{"compound": "Sc₂SSe₂", "space_group": "R3̄m, no. 166", "method": "rVV10", "compression modulus [GPa]": 39}
{"compound": "Be₄Na₄As₃P", "space_group": "Imm2, no. 44", "method": "HSE", "compression modulus [GPa]": 49}
{"compound": "NaLi2Nb3O6", "space_group": "Cm", "method": "MACE-MPA-0 (machine-learned potential)", "compression modulus [GPa]": 154}
{"compound": "Hf2ZrSe2Te4", "space_group": "P3m1", "method": "rVV10", "compression modulus [GPa]": 30}
{"compound": "Sn₂MgTe₃", "space_group": "P3̄m1, no. 164", "method": "GGA-PBEsol", "compression modulus [GPa]": 48}
{"compound": "InMoTiC", "space_group": "P6̄m2, no. 187", "method": "PET-OMAD-S (machine-learned potential)", "compression modulus [GPa]": 147}
{"compound": "CaAs₂", "space_group": "P2₁/m, no. 11", "method": "SevenNet-0 (machine-learned potential)", "remark": "doubtful: it relaxed to a cell whose proportions differ from the given one's by over 8%", "compression modulus [GPa]": 42}
{"compound": "AuNi₂Lu₃", "space_group": "P4/mmm, no. 123", "method": "HISS", "compression modulus [GPa]": 98}
{"compound": "YSc₄N₅", "space_group": "I4/m, no. 87", "method": "r²SCAN", "compression modulus [GPa]": 199}
{"compound": "Hf2N2Se", "space_group": "P63/mmc", "method": "GGA-PBEsol", "compression modulus [GPa]": 169}
{"compound": "Ru₇Nb", "space_group": "Cmm2, no. 35", "method": "PET-OMat-S (machine-learned potential)", "compression modulus [GPa]": 262}
{"compound": "Sc₆O", "space_group": "P3̄1m, no. 162", "method": "HSE", "compression modulus [GPa]": 72}
{"compound": "yavapaiite-type BaGeP₂O₈", "space_group": "C2/m, no. 12", "method": "GGA-PBEsol", "compression modulus [GPa]": 78}
{"compound": "MgRuIrGe", "space_group": "F-43m", "method": "HSE", "compression modulus [GPa]": 216}
{"compound": "molybdenum diboride", "space_group": "Pmmn, no. 59", "lab value": "MoB2 (R-3m): bulk modulus 299 GPa (powder, synchrotron XRD in a diamond anvil cell)", "method": "GGA-PBEsol", "compression modulus [GPa]": 299}
{"compound": "Ba2FeSbO6", "space_group": "Fm-3m", "method": "HSE", "remark": "not the ground state", "compression modulus [GPa]": 158}
{"compound": "NaCl-type lithium bromide", "lab value": "bulk modulus 23.8 GPa (NaCl structure, 298 K, adiabatic)", "method": "GGA-PBEsol", "compression modulus [GPa]": 29}
{"compound": "InHf₂N", "space_group": "P6₃/mmc, no. 194", "method": "GGA-PBEsol", "compression modulus [GPa]": 157}
{"compound": "K₂RbCsO₄", "space_group": "C2, no. 5", "method": "GGA-PBEsol", "compression modulus [GPa]": 30}
{"compound": "AgY₂Si", "space_group": "Amm2, no. 38", "method": "HSE", "compression modulus [GPa]": 76}
{"compound": "GaCuNb₄", "space_group": "I422, no. 97", "method": "MACE-MPA-0 (machine-learned potential)", "compression modulus [GPa]": 159}
{"compound": "Pt₅Zr", "space_group": "Cmmm, no. 65", "method": "SevenNet-0 (machine-learned potential)", "compression modulus [GPa]": 204}
{"compound": "Ag₃Cu", "space_group": "P6̄m2, no. 187", "method": "PET-OMat-S (machine-learned potential)", "compression modulus [GPa]": 96}
{"compound": "GaMn₂Re", "space_group": "Fm3̄m, no. 225", "method": "HSE12", "compression modulus [GPa]": 290}
{"compound": "PdZr₂N", "space_group": "R3m, no. 160", "method": "PET-OMAD-S (machine-learned potential)", "compression modulus [GPa]": 160}
{"compound": "GaInSSe", "space_group": "P6₃mc, no. 186", "method": "MACE-MPA-0+D3(BJ) (machine-learned potential)", "compression modulus [GPa]": 29}
{"compound": "BiCoTe", "space_group": "Pmn2₁, no. 31", "method": "SevenNet-0 (machine-learned potential)", "remark": "doubtful: it relaxed to a cell whose proportions differ from the given one's by over 8%", "compression modulus [GPa]": 81}
{"compound": "Al₃NiNb₂", "space_group": "R3̄m, no. 166", "method": "GGA-PBEsol", "compression modulus [GPa]": 168}
{"compound": "Al₃PAs₂", "space_group": "I4/mmm, no. 139", "method": "MACE-MPA-0 (machine-learned potential)", "compression modulus [GPa]": 87}
{"compound": "SnMoW", "space_group": "I4/mmm, no. 139", "method": "GGA-PBEsol", "compression modulus [GPa]": 167}
{"compound": "NiPtAgTa", "space_group": "I4̄m2, no. 119", "method": "PET-OMat-S (machine-learned potential)", "compression modulus [GPa]": 203}
{"compound": "Al5InAs6", "space_group": "P-31m", "method": "GGA-PBEsol", "compression modulus [GPa]": 85}